Calculated properties

| Crystal | Symmetry | System | expt. | Functional | Remark | Result |
|---|---|---|---|---|---|---|
| scheelite-type YVO4 | I41/a | - | a = 5.032, c = 11.233 Å (powder, synchrotron X-ray diffraction); YVO4 (I41/amd): density 4.22 g/cm³ (298 K) | HSE06 | - | lattice parameter a 5.018 Å; c lattice constant 11.20 Å; ρ_calc 4.799 g/cc; mean NN distance 1.819 Å |
| C7H6N2 | P2_1, no. 4 | - | - | sX-LDA | - | calculated direct gap E_g,dir 4.109 eV |
| Nb4CdC2As | P-6m2 | - | - | PET-OMAD-S (machine-learned potential) | without LO-TO splitting | maximum zone-center phonon frequency (no LO-TO splitting) 627 1/cm |
| Pb2SeS3 | Pmc21 | - | - | PET-MAD-S 1.6 (machine-learned potential) | - | formation energy -0.4 eV/atom |
| Ag5SbS4 | C2/m, no. 12 | - | - | PET-MAD-S 1.6 (machine-learned potential) | - | frequency of the lowest Γ-point optical mode (negative values denote imaginary frequencies) -68.49 1/cm |
| GaSbSeTe2 | C2, no. 5 | - | - | PBEsol | - | volume 29 Å³ per atom |
| Pd-Ag-Cu compound Pd2AgCu3 | Fddd, no. 70 | - | - | MACE-MPA-0 (machine-learned potential) | - | formation energy -0.1 eV/atom |
| Fe2NiB | I-4 | +1.5% uniaxial strain along [100] | - | PBEsol | - | net spin moment 1.0 μB per atom |
| magnesium tin selenide (MgSnSe2) | P4/nmm, no. 129 | - | - | HSE06 | - | calculated direct gap E_g,dir 0.522 eV; median photon energy hν for optical transitions 2.441 eV |
| strontium copper oxide (SrCu2O2) | I4_1/amd, no. 141 | (100) biaxial strain, ε = +1.5% | - | rigid-ion Morse (force field) | - | strain energy E_s 3.313 meV/atom; average in-plane stress (tensile positive) 2.482 GPa |
| Li2SnTe3 | Imm2 | - | - | TM | doubtful | directionally averaged hole effective mass (harmonic mean) 0.948 m0 |
| Zr-Ti-Mo-Bi compound Zr4Ti2MoBi | Amm2, no. 38 | - | - | HSE06 | - | calculated band gap 0.0 eV |
| L21 MnPd2In | - | (001) biaxial strain, ε = +1% | unstrained MnPd2In (Fm-3m): ordered moment 4.3 μB (for Mn, by neutron diffraction) | PBEsol | - | density of states N(E) averaged over approximately E_F ± 0.2 eV 0.484 states/eV per atom; mean Fermi speed 6.836 10⁵ m/s; spin polarisation near the Fermi level -23.29 %; highest spin magnetic moment among all atomic sites 3.865 μB; MAE per atom (> 0 for easy axis) 0.015 meV/atom; K_MCA (> 0 for an easy axis) 0.157 MJ/m³ |
| Ni-Cu-Au compound Ni8CuAu3 | P-6m2, no. 187 | - | - | PET-OMat-S (machine-learned potential) | - | volume 13 Å³ per atom |
| AgCu3 | C2/m | -1.2% biaxial strain in the (001) plane | - | PET-MAD-S 1.6 (machine-learned potential) | - | volume 13 Å³ per atom |
| Nb-Ru-Ni compound Nb3Ru5Ni4 | Pmmm, no. 47 | (100) biaxial strain, ε = -2% | - | HSE06 | - | calculated band gap 0.0 eV |
| magnesium thallium cadmium fluoride (MgTl2CdF6) | P4/mmm, no. 123 | - | - | vdW-DF-cx | - | calculated direct gap E_g,dir 3.780 eV |
| Mg2CdAuZn4 | Pm | - | - | r2SCAN | - | average distance from the Mg site to its 17 nearest neighbors 3.238 Å |
| HfZrIr2Co2In2 | P-4m2, no. 115 | (001) biaxial strain, ε = -2.4% | - | r2SCAN | - | density of states N(E) averaged over approximately E_F ± 0.2 eV 0.313 states/eV per atom; spin polarisation near the Fermi level 78.19 %; highest spin magnetic moment among all atomic sites 1.368 μB; element-resolved orbital moment for the most magnetic element 0.031 μB; average in-plane stress (tensile positive) -5.171 GPa |
| WGeO4 | P4/mmm | at 6 GPa | - | r2SCAN | - | density of states N(E) averaged over approximately E_F ± 0.2 eV 0.530 states/eV per atom |
| Ag6AsPS8 | Pm, no. 6 | - | - | PET-OMAD-S (machine-learned potential) | - | bulk modulus 52 GPa |
| Mn-Au-Ag compound MnAu2Ag6 | P-1, no. 2 | - | - | HSE06 | - | volume 18 Å³ per atom |
| Fe-Mn-Pd compound Fe2Mn3Pd4 | C2/m, no. 12 | - | - | PET-OMat-S (machine-learned potential) | not the ground state; without LO-TO splitting | maximum zone-center phonon frequency (no LO-TO splitting) 243 1/cm |
| Cd2Zn4STe2Se3 | Cm, no. 8 | (001) biaxial strain, ε = -3% | - | HSE06 | - | largest S–ligand distance in the first coordination shell 2.532 Å; relative change in the (001) interplanar spacing 2.207 % |
| C44H34N2S6 | P-1, no. 2 | - | - | rMGGAC | doubtful: the gap is so narrow that the bands may be inverted | directionally averaged hole effective mass (harmonic mean) 0.274 m0 |
| rubidium platinum sulfide (Rb2Pt3S4) | Fmmm, no. 69 | (001) biaxial strain, ε = -2% | - | LDA | doubtful | directionally averaged hole effective mass (harmonic mean) 0.858 m0 |
| nickel selenide (Ni2Se3) | P2_1/m, no. 11 | - | - | MACE-MPA-0 (machine-learned potential) | without LO-TO splitting | maximum zone-center phonon frequency (no LO-TO splitting) 208 1/cm |
| Ti2SSe3 | Cm | - | - | rVV10 | - | calculated band gap 0.0 eV |
| Pb6Sn4Se4TeS5 | Pm | - | - | TASK | doubtful | electron band mass 0.52 m0 |
| Sc-Ag-Zn-Al compound ScAgZnAl | F-43m, no. 216 | in the ScCuZnAl lattice | - | PBEsol | - | density of states N(E) averaged over approximately E_F ± 0.2 eV 0.281 states/eV per atom; mean Fermi speed 8.157 10⁵ m/s; G_VRH 53.83 GPa; Young's modulus (Voigt–Reuss–Hill average) 144.7 GPa; stiffness matrix element C11 186.9 GPa; stiffness matrix element C12 139.0 GPa |
| SrPbSn2O6 | I-42m | +3% biaxial strain in the (100) plane, other dimensions held | - | r2SCAN | - | threshold energy for strong absorption (10 per micrometer) 3.606 eV; reflectance (589 nm) 16.32 %; index of refraction n for 589 nm light 2.356; extinction coefficient at 589 nm 0.003; index of refraction n for 193 nm light 2.164; extinction coefficient at 193 nm 1.219 |
| rubidium rhodium hydride (Rb3RhH6) | Fm-3m, no. 225 | - | - | HSE06 | - | calculated band gap 4.6 eV |